crystal & space group & method & remark & result & expt. \\
\hline
cubic hafnium oxide & Fm-3m & r2SCAN & doubtful; without LO-TO splitting & highest phonon wavenumber at q = 0 (without LO–TO splitting) 593 cm-1 & HfO2 (P21/c): highest zone-centre phonon = 773 cm⁻¹ (Raman scattering) \\
Ag2Zn2CaBa & P-3m1 & WC & - & density of states within about 0.2 eV of the Fermi energy 0.616 states/eV per atom & - \\
Zn3MgSeTe2S & Pm & HSE06 & - & cell volume per atom 26.1 A^3/atom & - \\
MnPt4 & I4/m & PBEsol+DMFT & - & long-time d-shell moment in the paramagnet (maximum over sites) 3.929 μB; maximum equal-time d-shell moment 4.037 μB & - \\